With r2SCAN meta-GGA, we obtain for Ca<sub>2</sub>Zn<sub>4</sub>SnGe<sub>3</sub> (space group #115) a reflectivity (450 nm) of 57 %, a reflectivity (550 nm) of 50 %, a reflectivity (633 nm) of 50 % and a reflectivity (650 nm) of 50 %.
Calculations on TlSrTbBr<sub>6</sub> (space group #163) with r2SCAN+rVV10 yield an atomic volume of 37.3 Å³ per atom.
With r2SCAN+rVV10, we obtain for Ba<sub>6</sub>NiPt<sub>2</sub> (space group #12) a spectral position of the reflectivity minimum of 410 nm and a reflectance at the dip minimum of 23 %.
Calculations on Fe<sub>2</sub>AsP<sub>3</sub> (space group #6) with r2SCAN + SOC yield a spin splitting ΔE<sub>VB</sub> of 28 meV and a conduction-band spin splitting of 4 meV.
Calculations on Ti<sub>5</sub>MnFe<sub>4</sub> (space group #123) with r2SCAN meta-GGA yield an elastic stiffness C11 of 373 GPa, an elastic stiffness C12 of 99.4 GPa, an elastic stiffness C13 of 73.6 GPa, an elastic stiffness C33 of 347 GPa, an elastic stiffness C44 of 80.3 GPa and an elastic stiffness C66 of 86.8 GPa.
Calculations on Sr<sub>2</sub>CaLa (space group #99) with r2SCAN meta-GGA yield a mean Sr Bader volume of 43.2 Å3, a mean Ca Bader volume of 37.6 Å3 and a mean La Bader volume of 69.5 Å3.
With r2SCAN+rVV10, we obtain for Ba2InGaS5 (space group Cmc21) a Ba 5p electron count per atom (filled states) of 6.0, a normalized first moment of the occupied Ba 5p projected density of states about the VBM of -11.63 eV, an In 5s electron count per atom (filled states) of 0.9, a normalized first moment of the occupied In 5s projected density of states about the VBM of -5.56 eV, an In 5p electron count per atom (filled states) of 1.6 and a Ga 4s electron count per atom (filled states) of 1.0.
Calculations on TaW<sub>14</sub>Mo (space group #65) with r2SCAN meta-GGA yield a worst-axis ρ<sub>0λ</sub> of 10.5 ×10⁻¹⁶ Ω m².
Calculations on CoSc2IrO8 (space group Cmmm) with r2SCAN+U yield a DOS(E<sub>F</sub>) (with SOC) of 0.32 per eV per atom.
With r2SCAN meta-GGA, we obtain for Ba(XeF2)5(AsF6)2 (space group Fmmm) a V<sub>zz</sub>(Ba) of -4.60 ×10²¹ V/m², a Ba quadrupolar asymmetry parameter η<sub>Q</sub> of 0.20, an absolute value of the nuclear quadrupole coupling constant of barium of 26.3 MHz, a highest Ba NQR frequency of 13.2 MHz, a V<sub>zz</sub>(As) of 2.84 ×10²¹ V/m² and an As quadrupolar asymmetry parameter η<sub>Q</sub> of 0.06.
With r2SCAN meta-GGA, we obtain for Ag<sub>2</sub>AuZn<sub>8</sub> (space group #12) a formation enthalpy of 0.01 eV per atom.
With r2SCAN meta-GGA, we obtain for Lu<sub>3</sub>(SeO<sub>3</sub>)<sub>4</sub>F (space group #173) a conduction-band effective mass of 6.80 m0.
Calculations on Sb<sub>2</sub>O(SO<sub>4</sub>)(TeO<sub>3</sub>) (space group #2) with r2SCAN meta-GGA yield a bulk-to-shear modulus ratio of 2.10, a longitudinal sound velocity v<sub>L</sub> of 3.65 km/s, a v<sub>t</sub> of 1.97 km/s, an average sound velocity of 2.20 km/s, a Debye characteristic temperature of 263 K and a κ<sub>ph</sub>,min of 0.68 W m-1 K-1.
With r2SCAN+U, we obtain for vanadium(III) oxide (space group #1) an atomic volume of 9.7 Å³ per atom. Experimentally, V2O3 (R-3c) has a volume of 9.88 Å³/atom (diffraction).
Calculations on Ti<sub>5</sub>ZnSb<sub>2</sub> (space group #140) with r2SCAN meta-GGA yield a DOS(E<sub>F</sub>) (with SOC) of 0.69 per eV per atom.
With r2SCAN+U, we obtain for Li<sub>2</sub>TlCrF<sub>8</sub> (space group #65) a formation energy relative to the convex hull of 31 meV/atom, a crystal density of 4.99 g/cm3 and an E<sub>form</sub> (SOC) of -2.732 eV per atom.